Calculated properties

[r2SCAN] alpha-Sn (space group No. 227), +1.5% biaxial strain in the (001) plane: D_calc = 5.480 g/cm^3, average nearest-neighbor distance ⟨dNN⟩ = 2.859 Å, shortest Sn nearest-neighbour distance = 2.859 Å, longest Sn bond length in the first coordination shell = 2.859 Å, relative change in the (001) interplanar spacing = -1.422 % [measured: unstrained Sn (gray tin, Fd-3m): density 5.75 g/cm³]
[PBEsol] GaAlSb2 (space group R-3m): D_calc = 6.106 g/cm^3, average nearest-neighbor distance ⟨dNN⟩ = 2.839 Å, a = 3.999 Å, lattice constant c = 20.04 Å, average nearest-neighbor distance at the 6-coordinate Sb site = 2.850 Å
[PBEsol] HfNbCN (space group No. 156): D_calc = 10.99 g/cm^3, average nearest-neighbor distance ⟨dNN⟩ = 2.221 Å, a = 3.103 Å, lattice constant c = 5.389 Å, average nearest-neighbor distance at the 6-coordinate Hf site = 2.264 Å
[PBEsol] Ti₂InB (space group No. 194): D_calc = 5.816 g/cm^3, average nearest-neighbor distance ⟨dNN⟩ = 2.397 Å, a = 3.190 Å, lattice constant c = 14.34 Å, average nearest-neighbor distance at the 6-coordinate B site = 2.184 Å
[r2SCAN] TaSiC₂ (space group No. 156): D_calc = 7.891 g/cm^3, average nearest-neighbor distance ⟨dNN⟩ = 1.960 Å, a = 3.224 Å, lattice constant c = 10.90 Å, average nearest-neighbor distance at the 4-coordinate Ta site = 2.066 Å
[PBEsol] BaHI (space group No. 129): D_calc = 5.363 g/cm^3, average nearest-neighbor distance ⟨dNN⟩ = 2.936 Å, a = 4.668 Å, lattice constant c = 7.538 Å, average nearest-neighbor distance at the 4-coordinate H site = 2.673 Å [measured: density 4.8 g/cm³ (PbClF type, 298 K), a = 4.716, c = 7.752 Å (diffraction)]
[PBEsol] TiPtSi (space group F-43m): D_calc = 9.038 g/cm^3, average nearest-neighbor distance ⟨dNN⟩ = 2.529 Å, a = 5.840 Å, average nearest-neighbor distance at the 4-coordinate Si site = 2.529 Å
[PBEsol] RuB₂ (space group No. 70): D_calc = 7.750 g/cm^3, average nearest-neighbor distance ⟨dNN⟩ = 2.018 Å, a = 3.965 Å, b = 6.640 Å, lattice constant c = 7.988 Å, average nearest-neighbor distance at the 10-coordinate B site = 2.295 Å [measured: RuB2 (Pmmn): density 7.567 g/cm³ (X-ray)]